Calculated properties

Formula; Symmetry; System; Functional; Remark; Result; experiment
Zn7SeS5Te; Cm; -; PBEsol; -; formation energy -0.7 eV/atom; -
Mo3Ta2Ti; P4/mmm; -; optPBE-vdW; without LO-TO splitting; highest zone-center phonon 261 cm-1; -
Ti2PtLiIn2; P-6m2; -; MACE-MPA-0 (machine-learned potential); without LO-TO splitting; highest zone-center phonon 406 cm-1; -
AgCNS; Pnnm; -0.75% biaxial strain in the (001) plane; HSE06; -; "theoretical smallest direct gap 3.434 eV; energy relative to the unstrained cell 0.139 meV/atom; mean in-plane stress, positive in tension -0.140 GPa"; -
Be4CdS2Se3; R3m; -; PBEsol; -; elastic Debye temperature 399.8 K; -
PbTe; P63/mmc; -1.6% uniaxial strain along [11-20]; LDA; -; volume 33 Å³/atom; unstrained PbTe (Fm-3m): volume = 33.90 Å³/atom (diffraction)
Pt2Zr2Se7Te; P3m1; +0.5% uniaxial strain along [1-100]; rVV10; -; volume 25 Å³/atom; -
TlGeI3; R-3; on the lattice of TlSnI3; HSE06; -; theoretical band gap 3.4 eV; -
PbThRb2SeS3; Pm; -; PBEsol; -; "lowest optical phonon at the zone centre (negative if imaginary) 43.15 cm⁻¹; mean electronic relative permittivity 5.744; long-wavelength refractive index (mean over directions) 2.397"; -
RuNbAs; F-43m; -; MS-B86bl; -; electron effective mass 0.29 m_e; -
RuWVTa; P4mm; -; rVV10; -; "density of states within about 0.2 eV of the Fermi level 0.551 states/eV per atom; mean Fermi velocity 3.104 10⁵ m/s"; -
Mg4KSb3; P4/mmm; -; PBEsol+D3(BJ); -; formation energy -0.4 eV/atom; -